{"compound": "Ni₂In₃", "space_group": "P-3m1", "method": "HSE06 hybrid DFT", "formation energy per atom [eV/atom]": -0.3, "experiment": "formation enthalpy = -103.6 kJ/mol, or -0.2147 eV/atom (298.15 K, experimental value quoted from Schmid)"}
{"compound": "GaP", "space_group": "P-6m2", "method": "r2SCAN meta-GGA", "formation energy per atom [eV/atom]": 0.1, "experiment": "GaP (sphalerite, F-43m): formation enthalpy = -0.538 eV/atom (298 K, from cell with red phosphorus, emf)"}
{"compound": "In2NP", "space_group": "P3m1", "method": "HSEsol", "computed energy band gap [eV]": 0.0}
{"compound": "AlSiP", "space_group": "P3m1", "system": "-4.5% uniaxial strain along [0001]", "method": "PBEsol on HSE06 bands with spin–orbit coupling", "remark": "doubtful", "hole mobility at 300 K averaged over x, y and z [cm2/V·s]": 579.7, "average hole mobility perpendicular to the stress at 300 K [cm2/V·s]": 264.7}
{"compound": "In₂Al₂P₃As", "space_group": "P3m1", "method": "GFN1-xTB (tight binding)", "V/N [Å3/atom]": 24}
{"compound": "Pd₉Mg₂Zn", "space_group": "P-3m1", "method": "r2SCAN-L", "electronic DOS in a window of about ±0.4 eV centered on the Fermi energy [states/eV per atom]": 0.850, "energy relative to the composition-weighted average of Pd₃Zn and Pd₃Mg in their Pm-3m forms [meV/atom]": 1.470}
{"compound": "YInS₂", "space_group": "R-3m", "method": "GGA-PBEsol", "remark": "without LO-TO splitting", "highest Γ-point phonon frequency [cm-1]": 260}
{"compound": "Fe2SnGe", "space_group": "Fm-3m", "system": "on the lattice of Fe2AlGe", "method": "SevenNet-0 (machine-learned potential)", "frequency of the lowest Γ-point optical mode (negative values denote imaginary frequencies) [cm-1]": 103.5}
{"compound": "Zn₄GeSe₅", "space_group": "I4", "method": "GGA-PBEsol", "formation energy per atom [eV/atom]": -0.4}
{"compound": "Zr₈AgAuIn₂", "space_group": "C2/m", "method": "GGA-PBEsol", "remark": "without LO-TO splitting", "highest Γ-point phonon frequency [cm-1]": 218}
{"compound": "Rh₂NiInB", "space_group": "P4/mmm", "method": "HSE06 hybrid DFT", "computed energy band gap [eV]": 0.0}
{"compound": "ScVO₄", "space_group": "P2/c", "system": "ε_[010] = -0.8%, uniaxial", "method": "GGA-PBEsol", "V/N [Å3/atom]": 10, "experiment": "unstrained ScVO4 (I41/amd): volume = 11.79 Å³/atom (296 K, diffraction)"}
{"compound": "Sc₆Bi₂SbS₃", "space_group": "C2/m", "method": "r2SCAN+D3(BJ)-ATM+SOC", "electronic DOS in a window of about ±0.4 eV centered on the Fermi energy [states/eV per atom]": 0.483}
{"compound": "Sr₂CaSnO", "space_group": "P4/mmm", "method": "vdW-DF2", "maximum zone-centre vibrational frequency of the computational cell [cm-1]": 323.3}
{"compound": "ZrNbP₂", "space_group": "R3m", "method": "r2SCAN meta-GGA", "formation energy per atom [eV/atom]": -1.2}
{"compound": "PbCl₄", "space_group": "C2/c", "system": "under 3 GPa", "method": "r2SCAN+D3(BJ)", "longest Cl bond length in the first coordination shell [Å]": 2.391, "volumetric strain [%]": -16.57}
{"compound": "Nb₂Cu", "space_group": "P2₁/m", "system": "cell parameters taken from V₂Cu", "method": "GGA-PBEsol", "frequency of the lowest Γ-point optical mode (negative values denote imaginary frequencies) [cm-1]": 125.4}
{"compound": "BaSrPH", "space_group": "P6₃mc", "method": "GGA-PBEsol", "formation energy per atom [eV/atom]": -0.9}
{"compound": "BiSeO", "space_group": "I4/mmm", "system": "under 2 GPa", "method": "HSE06 hybrid DFT", "lattice constant a [Å]": 3.953, "lattice parameter c [Å]": 15.35, "crystallographic density Dx [g/cc]": 8.418, "nearest-neighbor distance averaged over all atoms [Å]": 2.333, "distance from selenium to the closest atom in its first coordination shell [Å]": 2.322, "longest Se bond length in the first coordination shell [Å]": 2.322}
{"compound": "Ti₄ZnInO₂", "space_group": "P-6m2", "method": "HSE06 hybrid DFT", "elastic stiffness coefficient c33 [GPa]": 262.6, "elastic stiffness coefficient c44 [GPa]": 87.57, "VRH Poisson's ratio": 0.271, "longitudinal wave speed cL in a polycrystal [km/s]": 6.526, "aggregate shear-wave velocity VS [km/s]": 3.661, "θD from elastic constants [K]": 509.8}
{"compound": "LaPt₃P", "space_group": "P4mm", "method": "HSE06 hybrid DFT", "elastic stiffness coefficient c33 [GPa]": 278.2, "elastic stiffness coefficient c44 [GPa]": 73.68, "VRH Poisson's ratio": 0.329, "longitudinal wave speed cL in a polycrystal [km/s]": 4.293, "aggregate shear-wave velocity VS [km/s]": 2.166, "θD from elastic constants [K]": 274.9, "experiment": "LaPt3P (tetragonal antiperovskite, P4/nmm): Debye temperature = 218 K (ceramic, calorimetric, specific heat)"}
{"compound": "Ta₂TiMo₉", "space_group": "Immm", "method": "r2SCAN meta-GGA", "crystallographic density Dx [g/cc]": 11.06, "nearest-neighbor distance averaged over all atoms [Å]": 2.738, "lattice constant a [Å]": 4.484, "length of lattice vector b [Å]": 6.339, "lattice parameter c [Å]": 13.46, "mean bond length at the Ta site for 8-fold coordination [Å]": 2.749}
{"compound": "FeSnSi", "space_group": "I4/mmm", "method": "r2SCAN meta-GGA", "electronic DOS in a window of about ±0.4 eV centered on the Fermi energy [states/eV per atom]": 0.431, "DOS spin polarization near EF [%]": -16.40, "maximum zone-centre vibrational frequency of the computational cell [cm-1]": 419.7, "highest spin magnetic moment among all atomic sites [Bohr magnetons]": 1.377, "energy relative to the composition-weighted average of FeSi₂ and FeSn₂ in their P4/mmm forms [meV/atom]": 106.2}
{"compound": "Ag₃Sb", "space_group": "Pmmn", "method": "r2SCAN meta-GGA", "V/N [Å3/atom]": 19, "experiment": "volume = 19.03 Å³/atom (diffraction)"}